{"compound": "PdNi3", "space_group": "Fm-3m", "system": "P = 12 GPa", "method": "DFT-PBEsol", "N(E) within ~0.2 eV of EF [states/eV per atom]": 1.564, "⟨vF⟩ [10⁵ m/s]": 2.518, "spin polarization around the Fermi energy [%]": -42.36, "largest local magnetic moment (spin contribution) [μB]": 0.556}
{"compound": "Ti6C5N", "space_group": "C2/m", "method": "PET-OMat-S (machine-learned potential)", "formation energy per atom [eV/atom]": -1.05}
{"compound": "Th2BiN2", "space_group": "I4/mmm", "system": "at 4 GPa", "method": "SCAN", "atomic volume [Å3/atom]": 22.0, "experiment": "Th2BiN2 (I4/mmm) at ambient pressure: volume = 22.62 Å³/atom (diffraction)"}
{"compound": "Ru3Co", "space_group": "P-6m2", "method": "DFT-r2SCAN", "N(E) within ~0.2 eV of EF [states/eV per atom]": 0.836, "⟨vF⟩ [10⁵ m/s]": 4.949, "spin polarization around the Fermi energy [%]": -18.46, "largest local magnetic moment (spin contribution) [μB]": 1.770}
{"compound": "ScYO3", "space_group": "R-3", "method": "DFT-PBE", "calculated smallest valence-to-conduction band gap at the same k-point [eV]": 4.694}
{"compound": "VWN2", "space_group": "Imm2", "system": "uniaxial ε_[001] = +2.4%, ε⊥ = 0", "method": "DFT-PBEsol", "N(E) within ~0.2 eV of EF [states/eV per atom]": 0.542, "⟨vF⟩ [10⁵ m/s]": 3.708}
{"compound": "Ti3W3Al2C4", "space_group": "P-3m1", "system": "-2.25% biaxial (10-10) strain at constant perpendicular cell length", "method": "DFT-PBE", "N(E) within ~0.4 eV of EF [states/eV per atom]": 0.327, "elastic strain energy [meV per atom]": 20.65, "⟨σ∥⟩ (tension positive) [GPa]": -12.57}
{"compound": "MgZn2In2O6", "space_group": "R3m", "system": "(0001) in-plane biaxial strain of +1.6%", "method": "DFT-PBE", "elastic strain energy [meV per atom]": 5.258, "⟨σ∥⟩ (tension positive) [GPa]": 3.818}
{"compound": "Tl2Te5", "space_group": "I4/m", "method": "DFT-PBE", "formation energy per atom [eV/atom]": -0.04}
{"compound": "purple plague (gold dialuminide)", "space_group": "Fm-3m", "system": "-0.5% uniaxial strain parallel to [111]", "method": "DFT-PBEsol", "N(E) within ~0.2 eV of EF [states/eV per atom]": 0.305, "⟨vF⟩ [10⁵ m/s]": 10.85, "elastic strain energy [meV per atom]": 0.216, "uniaxial stress (tension positive) [GPa]": -0.748}
{"compound": "Sc3AlN4", "space_group": "C2/m", "system": "(001) in-plane biaxial strain of -2.4%", "method": "DFT-PBEsol", "maximum first-shell Sc–neighbour separation r_max [Å]": 2.256, "strain perpendicular to the (001) plane [%]": 1.526}
{"compound": "Mg3Hg3S4Se2", "space_group": "Cm", "method": "DFT-PBEsol", "reciprocal of the direction-averaged inverse hole effective mass [m0]": 0.476}